Computed values

Ba₂In₂O₅ (P2₁/c, #14) | HSE06 | volume per atom 22.9 Å³/atom; vs experimental value: Ba2In2O5 (Ima2): volume = 16.97 Å³/atom (diffraction)
BBaCuSe₃ (C2/m, #12), at a pressure of 2 GPa | HSE06 | volume per atom 23.7 Å³/atom
MnZnGe (I4/mmm) | r2SCAN | volume per atom 14.7 Å³/atom
MgN₄Sc₂Zr (I4̄2m, #121) | MACE-MPA-0 (machine-learned potential) | volume per atom 14.7 Å³/atom
VW₂Zr (P4/mmm, #123) | LAK | volume per atom 17.2 Å³/atom
BiCa₂Sb₂ (Immm, #71) | PET-MAD-S 1.6 (machine-learned potential) | volume per atom 30.5 Å³/atom
CaHgO₂ (R3̄m, #166), +3% strain applied along the [112̄0] axis | PET-OMAD-S (machine-learned potential) | volume per atom 17.2 Å³/atom
BGa₂P₃ (Cmc2₁, #36), -0.75% strain applied along the [010] axis | r2SCAN | volume per atom 16.9 Å³/atom
Ga₂O₅Si (Cmcm, #63) | HISS | volume per atom 9.8 Å³/atom
Ge₃Si₅Ti₂W₂ (P4mm, #99) | vdW-DF3-opt1 | volume per atom 14.4 Å³/atom
Ag2CdGeS3Se (Cm) | LDA | volume per atom 22.5 Å³/atom
Pt₂S₈Se₂Sn₃ (P3m1, #156), -0.5% strain applied along the [112̄0] axis | rVV10 | volume per atom 22.3 Å³/atom
Cd₃HfMg₃O₈ (C2/m, #12) | MACE-MPA-0 (machine-learned potential) | volume per atom 12.8 Å³/atom
body-centered cubic Au | HSE06 | volume per atom 17.7 Å³/atom; vs experimental value: Au (Fm-3m): volume = 16.88 Å³/atom (293 K, diffraction)
MgOSc₂ (R3m, #160) | MACE-MPA-0 (machine-learned potential) | volume per atom 17.3 Å³/atom
Ag₃As₆C₆Co (P3̄1m, #162) | LDA (remark: doubtful: it relaxed to a cell whose proportions differ from the given one's by over 8%) | volume per atom 20.2 Å³/atom